When Nb4VC5 (niobium vanadium carbide) (R-3m) (+2% biaxial strain in (11-20), no Poisson relaxation) is calculated with r2SCAN meta-GGA, the average DOS within approximately ±0.2 eV of the Fermi level is 0.424 states/eV per atom.
We ran DFT (PBEsol) on TaNbCN (P4/mmm) (+3% uniaxial strain along [001]) and found that its average DOS within approximately ±0.2 eV of the Fermi level is 0.397 states/eV per atom and its average Fermi velocity is 8.128 10⁵ m/s.
We ran WC on LiAg intermetallic (P3m1) (uniaxial [11-20] strain of +3%, laterally clamped) and found that its average DOS within approximately ±0.2 eV of the Fermi level is 0.333 states/eV per atom, its average Fermi velocity is 9.653 10⁵ m/s and its stress along the uniaxial loading direction (positive for tension) is 1.715 GPa.
When CoPdPt intermetallic (I4mm) is calculated with LAK, the average DOS within approximately ±0.2 eV of the Fermi level is 0.584 states/eV per atom, the average Fermi velocity is 5.591 10⁵ m/s, the spin polarization near the Fermi level is -51.51 % and the maximum local spin moment is 2.280 μB.
We ran WC on InBi intermetallic (P6_3/mmc) and found that its average DOS within approximately ±0.2 eV of the Fermi level is 0.593 states/eV per atom and its relative energy E_rel (reference: P4/nmm structure) is 76.75 meV/atom.
We ran r2SCAN meta-GGA on PdPt2NiSi4 (Pm) (+3% shear strain between [001] and [100]) and found that its average DOS within approximately ±0.2 eV of the Fermi level is 0.260 states/eV per atom, its E(ε) − E(0) is 4.467 meV/atom and its τ is 3.354 GPa.
We ran DFT (PBE) on L12 MnNi3 and found that its average DOS within approximately ±0.2 eV of the Fermi level is 0.820 states/eV per atom, its spin polarization near the Fermi level is -9.10 % and its maximum local spin moment is 3.601 μB. Experiment gives MnNi3 (Pm-3m) an ordered moment of 3.5 μB (for Mn, neutron diffraction).
We ran DFT (PBEsol) on Co2PtPdSi2 (cobalt platinum palladium silicide) (P-4m2) and found that its average DOS within approximately ±0.2 eV of the Fermi level is 0.496 states/eV per atom.
When TiZrN2 (titanium zirconium nitride) (P4/mmm) is calculated with revTPSS, the average DOS within approximately ±0.2 eV of the Fermi level is 0.420 states/eV per atom and the average Fermi velocity is 7.222 10⁵ m/s.
When MoReS3Se (P3m1) is calculated with DFT-LDA, the average DOS within approximately ±0.2 eV of the Fermi level is 0.605 states/eV per atom and the maximum local spin moment is 0.000 μB.
We ran DFT (PBEsol) on Co3Ti3GeSi2 (P-62m) and found that its average DOS within approximately ±0.2 eV of the Fermi level is 0.769 states/eV per atom and its maximum local spin moment is 0.000 μB.
When LaGa2 intermetallic (P6/mmm) is calculated with revPBE+D3(BJ), the average DOS within approximately ±0.2 eV of the Fermi level is 0.496 states/eV per atom and the average Fermi velocity is 5.153 10⁵ m/s.
When Ru5Pt3 intermetallic (P-6m2) (under biaxial strain of +0.8% in the (0001) plane) is calculated with r2SCAN meta-GGA, the average DOS within approximately ±0.2 eV of the Fermi level is 1.104 states/eV per atom, the E(ε) − E(0) is 3.121 meV/atom and the mean in-plane normal stress in the tension-positive convention is 4.272 GPa.
When Ni2Sb2S3Se3 (R3) is calculated with optB88-vdW, the average DOS within approximately ±0.2 eV of the Fermi level is 0.681 states/eV per atom.
We ran DFT (PBEsol) on AlTi4C2Sb (P-6m2) and found that its average DOS within approximately ±0.2 eV of the Fermi level is 0.417 states/eV per atom.
We ran optB86b-vdW on Nb4TaN5 (niobium tantalum nitride) (I4/mmm) and found that its average DOS within approximately ±0.2 eV of the Fermi level is 0.475 states/eV per atom.